Simulation summary

Crystal & Symmetry & Case & Theory & Remark & Result & experiment \\
\hline
UAu2 & P6/mmm & - & DFT (PBEsol) & not the ground state & atomic volume 19.4 Å^3/atom & volume = 20.31 Å³/atom (diffraction) \\
PdPt2Si4 & R-3m, #166 & - & MACE-MPA-0 (machine-learned potential) & - & atomic volume 16.0 Å^3/atom & - \\
geikielite (MgTiO3) & R-3, #148 & uniaxial strain ε = -1.5% along [0001] & HSE06 hybrid DFT & - & mean transverse normal strain 0.281 % & - \\
FePd2Ni5 & I4/mmm, #139 & P = 6 GPa & r2SCAN+rVV10 & - & net spin moment 0.87 μB/atom & - \\
AlGaPbBr6 & R3 & +1% uniaxial strain along [11-20] & r2SCAN+D3(BJ) & - & calculated band gap Eg 3.11 eV & - \\
C4H4N6S2 & C2/c & at 4 GPa & DSH & - & calculated lowest direct band-gap energy E_dir 6.019 eV & - \\
HoY2O4I & P4/mmm, #123 & - & HSE06 hybrid DFT & - & net spin moment 0.50 μB/atom & - \\
FeCo3Si2 & C2/m, #12 & - & DFT-LDA & - & DOS near EF (about ±0.2 eV) 1.055 states/eV per atom; spin polarization near EF -46.88 %; largest atomic spin magnetic moment 2.199 Bohr magnetons & - \\